Simulation summary

* InGeSbSe4 (R3m): rVV10 softest optical mode frequency at q = 0 (negative if unstable) 38.09 cm^-1
* ordered Cd0.75Hg0.25Te (R3m), ε_[1-100] = +0.75%, uniaxial: GW (G0W0@HSE06) theoretical band gap 1.03 eV [observed: Cd0.75Hg0.25Te (alloy, F-43m): optical gap = 1.03 eV (film, electrodeposited, annealed at 300 C, optical absorption)]
* In4GaP4Sb (Imm2), at 4.5 GPa: HSE06 largest Sb–ligand distance in the first coordination shell 2.704 Å, relative volume change -5.831 %
* BiCs2OF5 (I4mm): LDA (remark: doubtful: it includes the strain energy of another functional's geometry) formation energy per atom -2.36 eV per atom
* W3Ti (Immm), fixed TiCr3 cell: SevenNet-0 (machine-learned potential) (remark: doubtful: it relaxed to a cell whose proportions differ from the given one's by over 8%; without LO-TO splitting) maximum zone-center phonon frequency (no LO-TO splitting) 408 cm^-1
* CoRuTa6 (Pm-3): r2SCAN electrical resistivity at 300 K 28.4 μΩ-cm
* GaNbF6 (R-3): PBEsol bulk modulus B0 2 GPa
* ordered Hg0.25Zn0.75S0.75Se0.25 (R3m): mBJ orientationally averaged effective hole mass (harmonic average) 0.502 mₑ
* Tl2VF4 (I4/mmm), (001) plane strained biaxially by +2.4%: PET-OMat-S (machine-learned potential) (remark: without LO-TO splitting) maximum zone-center phonon frequency (no LO-TO splitting) 364 cm^-1
* Pb2O3 (P21/c), +3% uniaxial strain along [100]: PBEsol V/N 15.6 Å³/atom [observed: unstrained Pb2O3 (P21/c): volume = 15.28 Å³/atom (diffraction)]
* Ba3Hf3Sb2P4 (P-1): r2SCAN (remark: without LO-TO splitting) maximum zone-center phonon frequency (no LO-TO splitting) 313 cm^-1
* orthorhombic beryllium silicon nitride (Pna21), (001) plane strained biaxially by -1.6%: DD-RSH-CAM theoretical band gap 7.50 eV
* Cs2SeF4Cl2 (I4/m): SG4 average electronic part of the relative permittivity 2.404, long-wavelength refractive index n∞ averaged over polarisation directions 1.550, birefringence Δn (ne − no) 0.163
* Sn8RhRu3 (P422), +2% equibiaxial strain in (100), other strain components zero: PBEsol DOS within ~0.4 eV of EF 0.598 states/eV per atom, strain energy Es 14.03 meV atom⁻¹, average of the two in-plane principal stresses (tension taken as positive) 5.521 GPa
* Pb2Ba2As2O (I4/mmm): MACE-MPA-0 (machine-learned potential) (remark: without LO-TO splitting) maximum zone-center phonon frequency (no LO-TO splitting) 159 cm^-1
* ordered ZnGeP1.5Sb0.5 (C2): PET-OMat-S+D3(BJ) (machine-learned potential) softest optical mode frequency at q = 0 (negative if unstable) 74.62 cm^-1
* ordered In0.25Al0.75P0.75Sb0.25 (Pmm2): AM05 V/N 23.7 Å³/atom
* YKPo2 (P63/mmc): PET-MAD-S 1.6 (machine-learned potential) formation energy per atom -1.40 eV per atom
* ZnHgMgTe3 (Cm): PET-OMAD-S (machine-learned potential) Voigt–Reuss–Hill shear modulus 13.64 GPa, E_Hill 36.77 GPa, polycrystalline Poisson's ratio ν (Hill average) 0.348, polycrystalline longitudinal elastic wave velocity vl 3.165 km s⁻¹, isotropic aggregate VS 1.527 km s⁻¹, Debye temperature from elastic constants 161.2 K
* PtV2 (Fmmm): HSE06 V/N 13.7 Å³/atom
* Al2Zn2MgO6 (R3m): TASK theoretical minimum direct band gap 3.979 eV
* SnAgBaNaSe4 (I-4): r2SCAN lattice parameter along the a axis 7.461 Å, unit-cell parameter c 8.400 Å, ρ_calc 4.992 g/cm3, average nearest-neighbor distance 2.714 Å
* SrLiSb (P4/nmm): PBEsol V/N 27.0 Å³/atom [observed: SrLiSb (Pnma): volume = 27.29 Å³/atom (diffraction)]
* Al4Ga3Ba (P4/mmm): N12 formation energy per atom -0.20 eV per atom
* PbB2Se3S (C2): HSE06 theoretical band gap 2.54 eV
* Ca2V2O7 (calcium pyrovanadate) (C2/m): HSE06+BSE binding energy of the lowest zero-momentum exciton 2.260 eV, spectral position of the lowest-energy bright exciton 3.116 eV, 589 nm refractive index with excitonic contributions included 1.985
* Ca4GeTe5 (I4/mmm): PBEsol softest optical mode frequency at q = 0 (negative if unstable) -101.5 cm^-1
* PtK2S2 (Immm), (010) plane strained biaxially by +1%: r2SCAN (remark: without LO-TO splitting) maximum zone-center phonon frequency (no LO-TO splitting) 349 cm^-1
* Mg3Sc2Ru (P4/mmm): r2SCAN-L theoretical band gap 0.00 eV
* InRh2Mn (R-3m): rMS-RPBEl theoretical band gap 0.00 eV
* MnFe2Si (Fm-3m), -0.8% biaxial strain in the (110) plane: PBEsol+DMFT largest lasting magnetic moment of any d shell in the paramagnetic regime 2.638 μ_B, max. instantaneous d moment 2.991 μ_B
* PbO2 (Fm-3m): LDA formation energy per atom -1.09 eV per atom [observed: PbO2 (tetragonal, P42/mnm): formation enthalpy = -277.4 kJ/mol (298 K)]